Simulation summary

Ti2S2SeTe (P3m1)
functional: rev-vdW-DF2
DOS within ~0.2 eV of EF: 0.503 states/eV per atom

alpha-NaVO2
functional: PBEsol
remark: not the ground state
DOS within ~0.2 eV of EF: 0.762 states/eV per atom
⟨vF⟩: 0.928 10⁵ m/s
spin polarisation in the vicinity of the Fermi level: 93.42 %
largest local magnetic moment (spin contribution): 1.782 μB
measured: NaVO2 (C2/m): ordered moment = 0.98 μB (powder, for V)

tantalum disulfide (TaS2), sheet
functional: PW91+SOC
DOS within ~0.2 eV of EF: 0.510 states/eV per atom

ordered Hf0.2Ti0.8N (#71), at 4 GPa
functional: PBEsol
DOS within ~0.2 eV of EF: 0.403 states/eV per atom

B1 cadmium telluride
functional: PBEsol
DOS within ~0.2 eV of EF: 0.429 states/eV per atom
⟨vF⟩: 5.922 10⁵ m/s

CoAgSnSb (Pmn21)
functional: r²SCAN
DOS within ~0.2 eV of EF: 0.394 states/eV per atom
spin polarisation in the vicinity of the Fermi level: 11.41 %
largest local magnetic moment (spin contribution): 1.273 μB

VMnP (#129)
functional: PBE
DOS within ~0.2 eV of EF: 0.776 states/eV per atom
spin polarisation in the vicinity of the Fermi level: -30.37 %
largest local magnetic moment (spin contribution): 1.508 μB

HfCoNiSi2 (I-4m2), +1.2% biaxial strain in the (110) plane
functional: PBEsol
DOS within ~0.2 eV of EF: 0.697 states/eV per atom
spin polarisation in the vicinity of the Fermi level: 5.40 %
largest local magnetic moment (spin contribution): 0.281 μB
strain energy per atom: 4.107 meV atom⁻¹
mean biaxial stress (tension positive): 4.182 GPa